Simulation summary

Q: What does r²SCAN give for MnLi₂N₂ (#137)?
A: The volume is 10 Å³ per atom.

Task: estimate the r²SCAN result for L10 PtNi.
Answer: volume 13 Å³ per atom

Task: estimate the r2SCAN+rVV10 result for MoNbCo₂S₆ (#166).
Answer: volume 16 Å³ per atom

Task: estimate the r²SCAN result for InY₃N₄ (#65).
Answer: volume 14 Å³ per atom

Task: estimate the r²SCAN result for Ga₂Nb₄C (#227).
Answer: volume 15 Å³ per atom

Q: What does r²SCAN give for Al₃NiGe₃ (#63)?
A: The volume is 19 Å³ per atom.

Task: estimate the r²SCAN result for GaLaSr₂S₅ (#62).
Answer: volume 28 Å³ per atom

Q: What does r²SCAN give for Fe3CoB3 (Pmc21)?
A: The volume is 9 Å³ per atom.

Q: What does r2SCAN+rVV10 give for MgScGeP₃ (#160)?
A: The volume is 21 Å³ per atom.

In the lab, CdLu2S4 (Fd-3m) shows a volume of 23.41 Å³/atom (diffraction).
Q: What does r²SCAN give for CdLu₂S₄ (#122)?
A: The volume is 23 Å³ per atom.

Task: estimate the r²SCAN result for MgPt3Al5 (Imm2).
Answer: volume 18 Å³ per atom

Task: estimate the r2SCAN+rVV10 result for Bi₄O₆S₄ (#2).
Answer: volume 18 Å³ per atom